Simulation summary

| crystal | symmetry | case | experiment | functional | remark | result |
|---|---|---|---|---|---|---|
| ordered In0.6Al0.4As | Cm | (001) plane strained biaxially by -0.75% | - | SevenNet-0 (machine-learned potential) | - | strain energy Es 0.752 meV atom⁻¹; average in-plane stress (σxx + σyy)/2 (tensile > 0) -0.595 GPa |
| ordered Sr0.5Ca0.5TiO3 | I-42m | (001) plane strained biaxially by -0.8% | - | DFT-PBEsol | doubtful | conduction-band effective mass 0.84 m_0 |
| LiCoF4 | P21/c | +2% uniaxial strain along [010] | LiCoF4 (P21/c): a = 5.435, b = 4.653, c = 5.539 Å (170 K, neutron powder diffraction, on the paper's own axes) | DFT-PBE | - | lattice constant a 5.479 Å; cell parameter along the b axis 4.831 Å; cell parameter along the c axis 5.599 Å; ρ_calc 3.492 g/cc; ⟨dNN⟩ 1.925 Å; smallest first-neighbour distance of fluorine 1.838 Å |
| ordered Sn0.5Ge0.5Se0.5Te0.5 | - | isolated sheet, in-plane uniaxial ε = -1.6%, ⊥ shortest lattice translation | - | PET-MAD-S 1.6 (machine-learned potential) | doubtful: it relaxed to a cell whose proportions differ from the given one's by over 8% | strain energy Es 0.175 meV atom⁻¹; uniaxial stress (tension positive) -0.111 N/m |
| 3R-WS2 | - | (0001) plane strained biaxially by -1.5% | unstrained WS2 (3R, R3m): optical gap 2.07 eV | GW (G₀W₀@PBEsol) | - | calculated band gap 1.33 eV |
| FeCu2SiTe4 | Fmm2 | (001) plane strained biaxially by -1.6% | - | DFT-PBEsol | - | lattice constant a 8.176 Å; cell parameter along the b axis 8.201 Å; cell parameter along the c axis 11.94 Å; ρ_calc 5.987 g/cc; ⟨dNN⟩ 2.526 Å; smallest first-neighbour distance of copper 2.519 Å |
| ordered HfSn0.5Si0.5O4 | I-4m2 | (100) plane strained biaxially by +4.5% | - | DFT (r2SCAN) | - | cell volume per atom 12.6 Å3/atom |
| AlGaNP | P3m1 | - | - | DFT (LDA) | - | cell volume per atom 14.9 Å3/atom |
| V4CN3 | Pm-3m | - | - | GFN1-xTB (tight binding) | - | bulk modulus 183 GPa |
| In4Ag6AuCo | Cm | - | - | PET-OMat-S (machine-learned potential) | - | cell volume per atom 18.8 Å3/atom |
| Cu2La | P6/mmm | at p = 4.5 GPa | - | DFT-PBE | - | N(E) within ~0.2 eV of EF 0.603 states/eV per atom; average band velocity magnitude at EF 5.340 10⁵ m/s |
| α-Ti | P63/mmc | +1.6% biaxial strain in the (0001) plane | - | LDA (VWN) | - | N(E) within ~0.2 eV of EF 1.107 states/eV per atom |
| AlBN2 | P-3m1 | - | - | HSE06@PBE | - | calculated band gap 3.40 eV |
| ZrTi2Mo2N5 | C2/m | - | - | PET-OMat-S (machine-learned potential) | - | bulk modulus 263 GPa |
| ordered W0.5Mo0.5SeTe | P-6m2 | - | - | r2SCAN+rVV10 | doubtful: it includes the strain energy of another functional's geometry | formation energy per atom -0.40 eV/atom |
| Na4Br3Cl | Pm-3m | at 0.5 GPa | - | DFT-PBEsol | without LO-TO splitting | highest phonon wavenumber at q = 0 (without LO–TO splitting) 174 cm⁻¹ |
| YH2Cl | P6/mmm | - | - | PET-OMAD-S (machine-learned potential) | - | formation energy per atom -1.14 eV/atom |
| SnGe2SiO8 | Immm | - | - | MACE-MPA-0 (machine-learned potential) | - | formation energy per atom -1.98 eV/atom |
| Al9Rh3Gd2 | Cmcm | - | - | PBE+U | - | cell volume per atom 17.0 Å3/atom |
| ScSbSeTe2 | - | isolated sheet | - | DFT-PBEsol | doubtful | electron affinity 4.57 eV |
| CrTiNbN3 | P3m1 | -2% biaxial strain in the (11-20) plane | - | PET-OMat-S (machine-learned potential) | - | cell volume per atom 9.5 Å3/atom |
| monoclinic Ag2CO3 | - | uniaxial [010] strain of -2.4%, laterally clamped | - | DFT (r2SCAN) | doubtful | directionally averaged hole effective mass (harmonic mean) 1.140 m_0 |
| In2MgSiO6 | I4/m | - | - | DFT (LDA) | - | lattice constant a 5.221 Å; cell parameter along the c axis 7.143 Å; ρ_calc 6.449 g/cc; ⟨dNN⟩ 1.859 Å |
| Pt | Fm-3m | at p = 4 GPa | Pt (Fm-3m) at ambient pressure: volume 15.08 Å³/atom (diffraction) | GFN1-xTB (tight binding) | - | cell volume per atom 17.0 Å3/atom |